Computed values

formula  space group  theory  atomic volume [Å^3/atom]  experiment
BaGd₂ZnO₅  Pnma  revPBE+D3  14.3  volume 14.34 Å³/atom (diffraction)
rock-salt EuS  -  r2SCANh  26.1  volume 26.58 Å³/atom (diffraction)